Computed values

PBEsol gives WMo2 (C2/m) (-1% biaxial strain in the (001) plane) a maximum first-shell bond length around tungsten of 2.727 angstrom and a (001) out-of-plane strain of 0.876 %.
PBEsol predicts that BiTaO₄ (Cmmm, no. 65) has a calculated lowest direct band-gap energy E_dir of 1.798 eV. In experiments on BiTaO4 (P-1), the band gap is 2.77 eV (powder, UV-visible diffuse reflectance).
PBEsol gives LaYO3 (P-3m1) (+3% biaxial strain in the (0001) plane, other dimensions held) an average nearest-neighbour interatomic distance of 2.362 angstrom, a d_min(O–first shell) of 2.228 angstrom and a maximum first-shell bond length around oxygen of 3.153 angstrom.
LDA predicts that an atomically thin sheet of Ga₆Te₃Se₂S (+3% biaxial strain in its plane) (remark: doubtful) has an electron affinity of 4.65 eV.
PBE gives LiAg2AsO4 (I-42m) (remark: doubtful) a density of states N(E) averaged over approximately EF ± 0.2 eV of 0.041 states/eV per atom.
MACE-MPA-0 (machine-learned potential) gives Y2RhZn (P4/mmm) (+1.5% biaxial strain in the (001) plane) an atomic volume of 21.9 Å³/atom.
PBEsol predicts that ordered AlP₀.₈₇₅As₀.₁₂₅ (Cm, no. 8) (+2% biaxial strain in the (010) plane) (remark: doubtful) has a me* of 0.19 m₀.
PBEsol gives VO₂ (I4/mmm, no. 139) (+1% biaxial strain in the (100) plane) a density of states N(E) averaged over approximately EF ± 0.4 eV of 0.509 states/eV per atom, a near-EF spin polarization of 45.78 %, a largest local spin magnetic moment μ_spin of 0.713 μ_B, a strain energy per atom of 0.618 meV per atom and a mean biaxial stress (tension positive) of 0.465 GPa.